With optB88-vdW, we obtain for TiSe5 (Cmcm) (+1.2% biaxial strain in the (010) plane) a calculated energy gap of 0.0 eV.

Calculations on YGaI$_{2}$Cl$_{2}$ (P$\bar{1}$) with DD-r²SCANH yield a calculated minimum vertical band gap of 3.402 eV.

With N12, we obtain for Cu$_{2}$SnTe$_{3}$ (Cc) a density of electronic states g(E) within roughly 0.4 eV on either side of the Fermi level of 0.235 states/eV per atom.

With SevenNet-0 (machine-learned potential), we obtain for MnPtCoAl (F$\bar{4}$3m) a ΔH$_{f}$ of -0.6 eV/atom.

With vdW-DF2, we obtain for Nb$_{3}$SnS$_{5}$Se$_{3}$ (P3m1) (1 GPa) a density of electronic states g(E) within roughly 0.4 eV on either side of the Fermi level of 0.525 states/eV per atom.

Calculations on C$_{2}$H$_{6}$N$_{10}$S$_{2}$ (P$\bar{1}$) with PBEsol+D3 yield a V/N of 10 Å3/atom.

With PET-OMAD-S (machine-learned potential), we obtain for Tl$_{4}$HClBr$_{2}$ (P2/m) a Voigt–Reuss–Hill shear modulus of 5.36 GPa, a polycrystalline Young's modulus (Hill) of 14.68 GPa, a Poisson's ratio (Voigt–Reuss–Hill average) of 0.370, a polycrystalline longitudinal elastic wave velocity v$_{l}$ of 1.918 km s⁻¹, an aggregate shear-wave velocity V$_{S}$ of 0.872 km s⁻¹ and a Debye temperature Θ$_{D}$ from the average sound velocity of 94.35 K.

With SCAN, we obtain for Fe$_{3}$InSn$_{2}$ (P6/mmm) (remark: not the ground state) a V/N of 18 Å3/atom.

Calculations on Ta$_{3}$N$_{5}$ (tantalum(V) nitride) (Cmcm) (ε_[100] = -1.5%, uniaxial) with PET-OMAD-S (machine-learned potential) yield a strain energy E$_{s}$ of 2.529 meV/atom and a stress along the uniaxial loading direction (positive for tension) of -4.175 GPa.

With MACE-MPA-0 (machine-learned potential), we obtain for Ti$_{2}$Nb$_{2}$Cr$_{6}$CoNi (P2/m) a Voigt–Reuss–Hill shear modulus of 72.47 GPa, a polycrystalline Young's modulus (Hill) of 192.8 GPa, a Poisson's ratio (Voigt–Reuss–Hill average) of 0.330, a polycrystalline longitudinal elastic wave velocity v$_{l}$ of 6.259 km s⁻¹, an aggregate shear-wave velocity V$_{S}$ of 3.150 km s⁻¹ and a Debye temperature Θ$_{D}$ from the average sound velocity of 442.0 K.

Calculations on HoSe (I4/mmm) with DFT-r2SCAN yield a density of electronic states g(E) within roughly 0.4 eV on either side of the Fermi level of 1.609 states/eV per atom and a largest single-site spin moment (m$_{max}$) of 3.570 μ_B.

Calculations on Ta$_{2}$PdS$_{6}$ (C2/m) (biaxially strained by +0.75% in the (001) plane) with r²SCAN+D3(BJ) yield a unit-cell parameter a of 11.92 Å, a b lattice parameter of 3.301 Å, a lattice constant c of 9.970 Å, a density of 6.212 g/cm^3, a mean nearest-neighbor separation of 2.401 Å and a minimum first-shell distance around Ta of 2.484 Å. Experimentally, Ta2PdS6 (C2/m) has a = 11.787, b = 3.272, c = 9.971 Å (diffraction, on the paper's own axes).

With DFT-r2SCAN, we obtain for Cd$_{2}$ZnSSe$_{2}$ (Cmc2$_{1}$) a calculated minimum vertical band gap of 1.477 eV.

Calculations on V$_{3}$Ag (Pm$\bar{3}$m) (7.5 GPa) with DFT-r2SCAN yield a density of electronic states g(E) within roughly 0.2 eV on either side of the Fermi level of 1.578 states/eV per atom and an average Fermi velocity of 2.508 10⁵ m/s.

Calculations on C$_{6}$H$_{2}$I$_{2}$N$_{2}$O (P2$_{1}$2$_{1}$2$_{1}$) with DD-r²SCANH yield a calculated minimum vertical band gap of 3.612 eV.

Calculations on CsNpAgS$_{3}$ (Cmcm) (biaxially strained by +2.4% in the (001) plane) with PET-OMat-S (machine-learned potential) yield a strain energy E$_{s}$ of 6.226 meV/atom and a mean biaxial stress (tension positive) of 1.406 GPa.

Calculations on GeSeS (P4/mbm) with DFT-HSE06 (remark: without LO-TO splitting) yield a highest optical phonon frequency at Γ of 501 cm⁻¹.

With BLYP+D3(BJ), we obtain for Mg$_{2}$SnS$_{4}$ (I$\bar{4}$2m) a Debye temperature Θ$_{D}$ from the average sound velocity of 262.2 K.

Calculations on Al5WCo4 (P4/mmm) with WC yield a calculated energy gap of 0.0 eV.

Calculations on CaLa2HfO6 (P-6m2) with DFT-HSE06 yield an absorption edge at α = 10 μm⁻¹ of 6.007 eV, a spectral reflectance at 589 nm of 10.91 %, a refractive index at 589 nm of 1.987, an extinction coefficient k at 589 nm of 0.002, a refractive index at 193 nm of 2.531 and an extinction coefficient k at 193 nm of 0.320.

Calculations on LuPt2Ni (P4/mmm) with DFT-PBEsol yield a density of electronic states g(E) within roughly 0.2 eV on either side of the Fermi level of 0.768 states/eV per atom, an average Fermi velocity of 3.064 10⁵ m/s, a spin polarisation near the Fermi level of -34.07 % and a largest single-site spin moment (m$_{max}$) of 0.341 μ_B.

Calculations on Sr2Pt4AgSb3 (P-4m2) with PET-MAD-S 1.6 (machine-learned potential) yield a V/N of 23 Å3/atom.

Calculations on Ti$_{8}$Co$_{3}$Ag (P4/mmm) with DFT (LDA) yield a net magnetization of 0.0 Bohr magnetons per atom.

Calculations on V$_{2}$GaB (P6$_{3}$/mmc) (fixed V$_{2}$GaC cell) with v2-sregTM yield a density of electronic states g(E) within roughly 0.2 eV on either side of the Fermi level of 0.325 states/eV per atom.